Calculated properties

1. Y3NTe3 in Imm2: r2SCAN+rVV10 shear modulus 13 GPa, Young's modulus 35 GPa
2. RhPd2 in I4/mmm: r²SCAN formation energy 0.01 eV/atom
3. orthorhombic Pt2O2(SeO3) in Cmcm, #63: r2SCAN+rVV10 volume 13.4 Å³/atom
4. tetragonal YFe in I41/amd, #141: r²SCAN volume 22.1 Å³/atom
5. tetragonal ZnNiO2 in I41/amd, #141: HSE06 net magnetic moment 0.00 μB/atom
6. monoclinic Cu2NiO3 in C2/m, #12: r2SCAN+U volume 9.7 Å³/atom
7. monoclinic WFeBi2 in Pm, #6: r2SCAN+rVV10 largest atomic moment 2.98 μB, size of the spin polarisation at Fermi level 20 %
8. monoclinic Li3BP2O8 in C2/c, #15: r²SCAN formation energy -2.52 eV/atom
9. Ti3AlP4 in P63/mmc: r2SCAN+rVV10 density 3.91 g/cm³, energy above competing phases 158 meV/atom, cohesive energy 5.11 eV/atom, states at Fermi level 0.44 per eV per atom
10. monoclinic Y2Re3Mn3Al2B2 in Cm, #8: r²SCAN net magnetic moment 0.00 μB/atom
11. orthorhombic Co2NbSi in Cmc21, #36: r²SCAN volume 12.6 Å³/atom
12. orthorhombic Ag(HF)(NO3) in P212121, #19, (1 0 2) surface plane: r²SCAN surface energy 0.21 J/m2
13. tetragonal Fe6RuAl8 in P4/mmm, #123: r²SCAN density 5.42 g/cm³, cohesive energy 4.45 eV/atom, states at Fermi level 0.529 per eV per atom
14. V2O5 in P4/nmm: r2SCAN+U+rVV10 volume 12.6 Å³/atom; vs measured: V2O5 (Pmmn): volume 12.80 Å³/atom (292 K, diffraction)
15. Y2Co3Ru in R-3m, (21-31) surface: r²SCAN surface energy 1.72 J/m2
16. monoclinic ordered In0.5Al1.5O3 in C2/c, #15: HSE06 formation energy -2.74 eV/atom
17. trigonal Ti2Ta4Cr11Si in P-3m1, #164: r²SCAN formation energy -0.05 eV/atom
18. triclinic Ag3Mn(NO3)F6 in P1, #1: HSE06 theoretical least direct gap 2.94 eV
19. Mo3Ag2Si5 in P4/nmm: r²SCAN formation energy -0.33 eV/atom
20. rhombohedral Cs3TlI4 in R-3m, #166: r²SCAN net magnetic moment 0.00 μB/atom
21. Pb2TiO6 in P2/c: r2SCAN+rVV10 theoretical band gap 1.00 eV
22. monoclinic disilicon tritelluride in C2/c, #15: r²SCAN theoretical band gap 1.79 eV; vs measured: Si2Te3 (P-31c): band gap 2.2 eV
23. tetragonal HfTa2SiB2O12 in I41md, #109: HSE06 volume 9.5 Å³/atom
24. rhombohedral Ti3B2C2 in R-3m, #166: r²SCAN net magnetic moment 0.00 μB/atom
25. tetragonal CrRuO4 in I41md, #109: LAK volume 10.5 Å³/atom
26. BiCu3O4 in P2/m: r2SCAN+rVV10 volume 13.4 Å³/atom
27. hexagonal ThIr3B2 in P6/mmm, #191: r²SCAN formation energy -0.75 eV/atom
28. Y2Cr2S5 in P21/m: r2SCAN+rVV10 net magnetic moment 0.00 μB/atom
29. monoclinic ZnPtS2 in P2/m, #10: r2SCAN+rVV10 net magnetic moment 0.00 μB/atom
30. monoclinic GeTa2Te6 in C2/m, #12, without spin polarization: r2SCAN+rVV10 density 8.20 g/cm³, cohesive energy 4.28 eV/atom, states at Fermi level 0.359 per eV per atom
31. monoclinic As4Te4 in P21/c, #14, (1 1 0) surface plane: r2SCAN+rVV10 surface energy 0.22 J/m2
32. CuGaSn2O6 in C2/m, no spin: r2SCAN+rVV10 volume 11.9 Å³/atom